Calculated properties

Ge3Sn3N8 (P-6) was studied in PET-OMat-S (machine-learned potential), where its bulk modulus B0 equals 92 GPa.
Within rev-vdW-DF2, W3VS7Se (P3m1) (on the lattice of NbW3S7Se) is found to have a net magnetization of 0.06 μB per atom.
Within MACE-MPA-0 (machine-learned potential), Al3Ga3NAs5 (Pmm2) is found to have a bulk modulus B0 of 73 GPa.
Al3Rh (Pm-3m) (+1% uniaxial strain along [111]) was studied in PET-OMat-S (machine-learned potential), where its wavenumber of the lowest-lying optical phonon at the Brillouin zone centre (negative if imaginary) equals 109.6 cm⁻¹.
Within r2SCAN, InLiSe (P4/mmm) is found to have an average DOS within approximately ±0.2 eV of the Fermi level of 0.322 states/eV per atom and an average Fermi velocity of 7.218 10⁵ m/s.
rock-salt YS (Fm-3m) was studied in LDA, where its mean atomic volume equals 19.7 Å³/atom. Experimentally, YS (Fm-3m) has a volume of 20.65 Å³/atom (diffraction).
Within PBE, Ti2NbZrO8 (C222) is found to have a theoretical density of 4.384 g cm⁻³, a mean nearest-neighbour distance of 1.995 Å, a length of lattice vector a of 5.550 Å, a unit-cell edge length b of 10.03 Å, a c of 5.548 Å and a Nb-site bond length averaged over the 6 nearest neighbours of 2.003 Å.
Within r2SCAN, C2Si3O10 (C2) is found to have a C-site bond length averaged over the 4 nearest neighbours of 1.390 Å.
MoWN2 (Pnnm) (-1.6% biaxial strain in the (001) plane) was studied in PET-OMat-S (machine-learned potential), where its E(ε) − E(0) equals 11.13 meV per atom and its avg. in-plane stress (+ = tension) equals -10.86 GPa.
WSeTe (P63mc) (-2.25% biaxial strain in the (0001) plane) was studied in optB88-vdW, where its E(ε) − E(0) equals 14.01 meV per atom and its avg. in-plane stress (+ = tension) equals -4.361 GPa.
SnAuMgAg (F-43m) (at 4.5 GPa) was studied in PBEsol, where its mean atomic volume equals 18.1 Å³/atom.
LuLaF6 (P2/m) (+1.6% uniaxial strain along [010]) was studied in SevenNet-l3i5 (machine-learned potential), where its mean atomic volume equals 16.0 Å³/atom.
zinc-blende hafnium monocarbide was studied in GW (G0W0 from PBE) (remark: doubtful: the step to a band edge, which was taken from another method's bands, may not hold here), where its calculated min. direct gap equals 0.622 eV.
W4Ti3 (Fmmm) (+1.6% uniaxial strain along [001]) was studied in PBEsol, where its average DOS within approximately ±0.2 eV of the Fermi level equals 1.211 states/eV per atom.
Within PBEsol, fcc gold is found to have a theoretical density of 18.91 g cm⁻³, a mean nearest-neighbour distance of 2.903 Å, a length of lattice vector a of 4.105 Å and an Au-site bond length averaged over the 12 nearest neighbours of 2.903 Å. Experimentally, it has a density of 19.3 g/cm³ (fc cubic, 293 K) and a = 4.08 Å (fcc).
Within PBEsol, Sn3N2P2 (P21/m) is found to have a theoretical density of 5.303 g cm⁻³, a mean nearest-neighbour distance of 2.200 Å, a length of lattice vector a of 8.142 Å, a unit-cell edge length b of 3.924 Å, a c of 9.367 Å and a lattice angle β of the conventional cell of 111.0 deg.